compound; space group; case; observed; method; remark; V/N [Å3/atom]
sodium manganese trichloride (NaMnCl3); R-3; +3% biaxial strain in the (11-20) plane; unstrained NaMnCl3 (R-3): volume = 23.36 Å³/atom (diffraction); SevenNet-l3i5 (machine-learned potential); -; 24.8
Ga4AsSb3; Pmm2; -; -; r²SCAN+D4; -; 26.9
titanium arsenide (TiAs); P-6m2; -3% biaxial strain in the (0001) plane; -; TPSS; -; 16.8
sodium ozonide (NaO3); P21; +1% uniaxial strain along [001]; unstrained NaO3 (Imm2): volume = 13.33 Å³/atom (diffraction); hybrid DFT (HSE06); doubtful: it relaxed to a cell whose proportions differ from the given one's by over 8%; 13.6
rock-salt ScN; Fm-3m; +1.5% uniaxial strain along [111]; unstrained ScN (Fm-3m): volume = 11.46 Å³/atom (diffraction); PET-MAD-S 1.6 (machine-learned potential); -; 11.3
TaNbV3; Cm; at 12 GPa; -; HSE12s; -; 14.3
WNiB; Cmcm; -; -; DFT (r2SCAN); -; 10.4
Mg2YAg; F-43m; -; -; optPBE-vdW; -; 22.5
NbTiMo4; Cmmm; -; -; DFT (PBEsol); -; 15.6
MgHg4Se2Te3; R3m; -; -; PET-OMat-S (machine-learned potential); -; 34.0
RbP3; I4/mcm; -; -; DFT (r2SCAN); -; 34.0
SnGe5P6; Cm; -; -; rVV10; -; 23.5
zircon-type lutetium orthovanadate; I41/amd; +1.2% uniaxial strain along [001]; unstrained LuVO4 (I41/amd): volume = 12.80 Å³/atom (298 K, diffraction); PET-MAD-S 1.6 (machine-learned potential); -; 12.8
LuZrTi2P2; I4mm; +1.5% biaxial strain in the (001) plane; -; MACE-MPA-0 (machine-learned potential); -; 17.6
calcium oxide (CaO); P63/mmc; -; CaO (Fm-3m): volume = 13.91 Å³/atom (diffraction); DFT (r2SCAN); -; 13.9
HfTaAl2; Cmmm; -; -; DFT (PBEsol); -; 17.2
Cs2LiAlCl6; Fm-3m; -; -; SevenNet-l3i5+D3(BJ) (machine-learned potential); -; 25.3
CdHgS2; I-42d; -; -; PET-MAD-S 1.6 (machine-learned potential); -; 25.8
magnesium germanium arsenide (MgGeAs2); I-42d; -; -; DFT (r2SCAN); -; 24.6
Ti4GaB2S; P-6m2; -; -; hybrid DFT (HSE06); -; 13.9
KNa2TlBrCl3; Pm; +3% biaxial strain in the (001) plane; -; DFT (r2SCAN); -; 28.8
WO2; I4/mmm; -; WO2 (P21/c): volume = 11.09 Å³/atom (diffraction); rVV10; -; 10.3
hcp aluminum; P63/mmc; -; Al (Fm-3m): volume = 16.60 Å³/atom (diffraction); DFT (LDA); -; 16.0
Al2Ga2Sb3P; Cmm2; -; -; optB88-vdW; -; 27.7
RuPSe; P21/c; at 3 GPa; -; PET-MAD-S 1.6 (machine-learned potential); -; 16.2
ZnCd4SSe4; Imm2; -; -; DFT (PBEsol); -; 26.2
PbBi2S4; R-3m; -; PbBi2S4 (Pnma): volume = 25.03 Å³/atom (diffraction); r²SCAN+rVV10; -; 26.1
LaHf2Zn3In6; C2/m; -; -; SOGGA; -; 20.5
CdSiN2; I-42d; -; -; DFT (LDA); -; 11.5
NiAs-type SnCu; P63/mmc; +2% biaxial strain in the (0001) plane; unstrained SnCu (P63/mmc): volume = 19.33 Å³/atom (diffraction); HISS; -; 19.3
KTlS; P21/m; -; -; DFT (LDA); -; 29.0
Pd3PtAg2S6; P-3m1; -; -; DFT (PBEsol); -; 17.8